rock-salt RbI
functional: DFT-PBEsol
calculated VBM–CBM gap: 3.79 eV
experiment: band gap = 6.24 eV (from Wannier series limit, n=1 and 2 lines, optical exciton series)

trigonal B3As2N (P3m1)
functional: DFT-r2SCAN
volume: 11.2 Å³ per atom

ferroelectric NaNO2, -1% biaxial strain in the (010) plane
functional: DFT-r2SCAN
remark: doubtful
average electron effective mass: 2.58 mₑ

delafossite InAgO2 (R-3m)
functional: DFT-PBEsol
ρ: 7.255 g/cm3
mean nearest-neighbor separation: 2.093 Å
cell parameter a: 3.275 Å
cell parameter along the c axis: 18.83 Å
Ag-site bond length averaged over the 2 nearest neighbours: 2.066 Å
experiment: a = 3.277, c = 18.878 Å (diffraction)

pyrite FeS2 (Pa-3)
functional: DFT-PBE
volume: 13.1 Å³ per atom
experiment: volume = 13.24 Å³/atom (diffraction)

tetragonal Al2AgCuS4 (I-4)
functional: DFT (LDA)
volume: 18.8 Å³ per atom

tetragonal Sn2GeSi (P-4m2)
functional: DFT (LDA)
remark: without LO-TO splitting
highest phonon wavenumber at q = 0 (without LO–TO splitting): 349 cm-1

perovskite-type InSc3B
functional: DFT-PBEsol
K_0: 82 GPa